Calculated properties

Within LAK, V_Zn× (next to 3 S and 1 Se) in rhombohedral ordered ZnS0.5Se0.5 in R3m (periodic cell with 28 atoms) (remark: doubtful: the moment doesn't fit the electron count, so bands are partly filled on this k-mesh) is found to have a calculated largest eigenvalue gap in the neighborhood of the Fermi level of 2.822 eV and a calculated electronic gap between occupied and empty levels of 0.000 eV.
K2Pb2Si2O7 in P-3 was studied in PBE, where its calculated largest eigenvalue gap in the neighborhood of the Fermi level equals 3.099 eV and its calculated electronic gap between occupied and empty levels equals 3.099 eV.
Sn_Ge× in orthorhombic ordered Ge0.5Sn0.5O2 in Pmn2_1 (periodic cell with 24 atoms) was studied in r2SCAN+D3(BJ), where its calculated largest eigenvalue gap in the neighborhood of the Fermi level equals 2.007 eV and its calculated electronic gap between occupied and empty levels equals 2.007 eV.
Within mBJ, Cd_In in corundum-type In2O3 (12.5% Cd-doped) is found to have a calculated largest eigenvalue gap in the neighborhood of the Fermi level of 2.477 eV and a calculated electronic gap between occupied and empty levels of 0.000 eV. In the lab, undoped In2O3 (corundum type, R-3c) shows a band gap of 3.0 eV (approximate).
GaAlN2 in P3m1 was studied in HSE06@PBE, where its calculated largest eigenvalue gap in the neighborhood of the Fermi level equals 3.990 eV and its calculated electronic gap between occupied and empty levels equals 3.990 eV.
Within PBE, Se_As in tetragonal As1 Be1 Li1 in P4/nmm (1 out of 8) is found to have a calculated largest eigenvalue gap in the neighborhood of the Fermi level of 0.905 eV and a calculated electronic gap between occupied and empty levels of 0.000 eV.
O_F (1-fold site) in tetragonal F4 Sn1 in I4/mmm (25% O doping, +0.8% biaxial strain in the (001) plane) was studied in HSE06+D3(BJ) (remark: doubtful), where its calculated largest eigenvalue gap in the neighborhood of the Fermi level equals 2.381 eV.
Si substituting for Ga (next to 1 In and 3 Se) in InGa3Se2S2 in P3m1 (1 in 12) was studied in PBE (remark: doubtful), where its calculated largest eigenvalue gap in the neighborhood of the Fermi level equals 0.597 eV.
hexagonal ordered Ge1.5Si1.5N4 in P-6 was studied in LAK, where its calculated largest eigenvalue gap in the neighborhood of the Fermi level equals 3.909 eV and its calculated electronic gap between occupied and empty levels equals 3.909 eV.
Within PBEsol0, V_Zn× (site 3 of 5) in trigonal Cd1 O6 Zn5 in P3m1 (periodic cell with 36 atoms) (remark: doubtful: the moment doesn't fit the electron count, so bands are partly filled on this k-mesh) is found to have a calculated largest eigenvalue gap in the neighborhood of the Fermi level of 0.588 eV, a calculated electronic gap between occupied and empty levels of 0.000 eV, a M_tot per cell of 1 μB and a highest spin moment of any atom of 0.412 μB.
Hf_i× in orthorhombic Hf1 O8 Sn3 in C222 (periodic cell with 36 atoms) was studied in PBEsol, where its calculated largest eigenvalue gap in the neighborhood of the Fermi level equals 1.257 eV and its calculated electronic gap between occupied and empty levels equals 0.499 eV.
Cd_Al in Al1 N1 (1 out of 18) was studied in r2SCAN, where its calculated largest eigenvalue gap in the neighborhood of the Fermi level equals 3.976 eV and its calculated electronic gap between occupied and empty levels equals 0.000 eV. Experiment gives undoped Al1 N1 (2H, P63mc) a band gap of 6.2 eV (direct).
N_O (next to 1 Ti) in tetragonal ordered BaZr0.5Ti0.5O3 in P4mm (1 out of 24) was studied in PBEsol, where its calculated largest eigenvalue gap in the neighborhood of the Fermi level equals 1.804 eV and its calculated electronic gap between occupied and empty levels equals 0.000 eV. Measurements on undoped BaZr0.5Ti0.5O3 (alloy, Pm-3m) find a band gap of 3.3 eV (diffuse reflectance).
Al_Si (site 2 of 5) in trigonal Ge7 Si5 in P3m1 (1 out of 15) was studied in RPBE, where its calculated largest eigenvalue gap in the neighborhood of the Fermi level equals 0.288 eV and its calculated electronic gap between occupied and empty levels equals 0.000 eV.
Cl_i× in rorisite (CaFCl) in P4/nmm (periodic cell with 48 atoms) was studied in HSE06, where its calculated largest eigenvalue gap in the neighborhood of the Fermi level equals 6.002 eV, its calculated electronic gap between occupied and empty levels equals 0.000 eV, its M_tot per cell equals 1 μB and its highest spin moment of any atom equals 0.385 μB.
tetragonal Hf1 O8 Si1 Zr2 in I-4 was studied in PBE, where its calculated largest eigenvalue gap in the neighborhood of the Fermi level equals 4.206 eV and its calculated electronic gap between occupied and empty levels equals 4.206 eV.
Within HSE06@PBE, Cl_O in sinoite (Si2N2O) (1 out of 6) is found to have a calculated largest eigenvalue gap in the neighborhood of the Fermi level of 4.411 eV, a calculated electronic gap between occupied and empty levels of 1.121 eV, a M_tot per cell of 1 μB and a highest spin moment of any atom of 0.167 μB.
Within PBEsol+D3, V_S× in trigonal ordered InSe0.75S0.25 in P3m1 (periodic cell with 32 atoms) is found to have a calculated largest eigenvalue gap in the neighborhood of the Fermi level of 0.395 eV and a calculated electronic gap between occupied and empty levels of 0.395 eV.
Within HSE06, a 2D form of Hf1 S1 Se1 is found to have a calculated largest eigenvalue gap in the neighborhood of the Fermi level of 1.430 eV and a calculated electronic gap between occupied and empty levels of 1.430 eV.
Li_i× in hexagonal Ba1 O9 Si3 Ti1 in P-6c2 (periodic cell with 28 atoms) was studied in B3LYP, where its calculated largest eigenvalue gap in the neighborhood of the Fermi level equals 3.449 eV, its M_tot per cell equals 1 μB and its highest spin moment of any atom equals 0.683 μB.
Within HSEsol, Hf_V (5-fold site) in monoclinic Na1 O8 V3 in P2_1/m (16.7% Hf-doped) is found to have a calculated largest eigenvalue gap in the neighborhood of the Fermi level of 1.685 eV, a calculated electronic gap between occupied and empty levels of 0.605 eV, a M_tot per cell of 1 μB and a highest spin moment of any atom of 0.707 μB.
Within HSE06@PBE, a neutral O vacancy in GeO2 in P43212 (24-atom cell) is found to have a calculated largest eigenvalue gap in the neighborhood of the Fermi level of 4.773 eV and a calculated electronic gap between occupied and empty levels of 4.773 eV. Measurements on undoped GeO2 (rutile, P42/mnm) find a band gap of 4.6 eV (single crystal, spectroscopic ellipsometry).
Within PBE, V_Cd× in trigonal ordered Cd0.5Zn0.5O in P3m1 (periodic cell with 36 atoms) is found to have a calculated largest eigenvalue gap in the neighborhood of the Fermi level of 0.214 eV and a calculated electronic gap between occupied and empty levels of 0.000 eV.
Within HSE06@PBE, V_O× (site 6 of 6) in orthorhombic ordered Hf0.75Zr0.25O2 in Pmm2 (periodic cell with 24 atoms) is found to have a calculated largest eigenvalue gap in the neighborhood of the Fermi level of 3.486 eV and a calculated electronic gap between occupied and empty levels of 2.139 eV.
Mg_Bi (site 2 of 2) in a sheet of Bi2 In1 S2 Sb1 Te4 (1 out of 4) was studied in PBE, where its calculated largest eigenvalue gap in the neighborhood of the Fermi level equals 0.903 eV and its calculated electronic gap between occupied and empty levels equals 0.000 eV.
Within rev-vdW-DF2, Li2PdH4 in I4/mmm is found to have a calculated largest eigenvalue gap in the neighborhood of the Fermi level of 1.324 eV and a calculated electronic gap between occupied and empty levels of 1.324 eV.
Vanadium replacing titanium in cubic perovskite SrTiO3 (12.5% V-doped) was studied in optB86b-vdW+U, where its calculated largest eigenvalue gap in the neighborhood of the Fermi level equals 1.527 eV and its calculated electronic gap between occupied and empty levels equals 0.000 eV. In experiments on undoped SrTiO3 (Pm-3m), the band gap is 3.2 eV (298 K).
Rb_Cs× in rhombohedral ordered Cs0.5Rb0.5H in R-3m (periodic cell with 28 atoms) was studied in PBE, where its calculated largest eigenvalue gap in the neighborhood of the Fermi level equals 2.582 eV and its calculated electronic gap between occupied and empty levels equals 2.582 eV.
Within HSE06@PBE, orthorhombic As2 Cs1 Rb1 Si1 in Ima2 is found to have a calculated largest eigenvalue gap in the neighborhood of the Fermi level of 1.732 eV and a calculated electronic gap between occupied and empty levels of 1.732 eV.
V_Ag× in monoclinic Ag1 Cu1 O4 P1 in P2_1/c (periodic cell with 28 atoms) was studied in PBEsol+D3(BJ), where its calculated largest eigenvalue gap in the neighborhood of the Fermi level equals 1.948 eV and its calculated electronic gap between occupied and empty levels equals 0.000 eV.
Pb_Sc in rhombohedral O3 Sc2 in R-3c (25% Pb-doped) was studied in PBE, where its calculated largest eigenvalue gap in the neighborhood of the Fermi level equals 2.819 eV and its calculated electronic gap between occupied and empty levels equals 0.000 eV. Experiment gives undoped O3 Sc2 (bixbyite, Ia-3) a band gap of 6.3 eV.
Na_K in cubic Rb2KGaF6 (1 out of 4) was studied in PBE, where its calculated largest eigenvalue gap in the neighborhood of the Fermi level equals 5.805 eV and its calculated electronic gap between occupied and empty levels equals 5.805 eV.